Computed values

| Formula | Space group | System | Theory | Remark | Result | experiment |
|---|---|---|---|---|---|---|
| rhombohedral ScInSb2S6 | R3m, No. 160 | under biaxial strain of +1.5% in the (0001) plane | rVV10 | - | average volume per atom 24.2 Å3/atom | - |
| CsCl-type FeSi | - | - | DFT (LDA) | - | average volume per atom 9.9 Å3/atom | - |
| tetragonal Cu2AlGaTe4 | I-4, No. 82 | - | r2SCAN-L | - | calculated band gap 0.87 eV | Cu2AlGaTe4 (alloy, I-42d): band gap 1.42 eV (nanostructure) |
| monoclinic CuZr2 | C2/m, No. 12 | P = 5 GPa | DFT-r2SCAN | - | density of states within about 0.2 eV of the Fermi energy 0.906 states/eV per atom | - |
| monoclinic La3YRh4 | Cm, No. 8 | - | DFT-PBEsol | - | ΔHf -0.68 eV atom⁻¹ | - |
| TaGe2 | P6222 | at 20 GPa | TM | - | density of states within about 0.2 eV of the Fermi energy 0.360 states/eV per atom | - |
| tetragonal SrZrSb | I4/mmm, No. 139 | - | DFT-HSE06 | - | density of states within about 0.2 eV of the Fermi energy 0.682 states/eV per atom; G_Hill 31.10 GPa; Hill-averaged Young's modulus 76.58 GPa; C11 88.37 GPa; C12 43.19 GPa; C13 28.59 GPa | - |
| orthorhombic BaLa2Zn2 | Cmmm, No. 65 | - | PET-OMat-S (machine-learned potential) | without LO-TO splitting | ω_max(Γ) 154 cm-1 | - |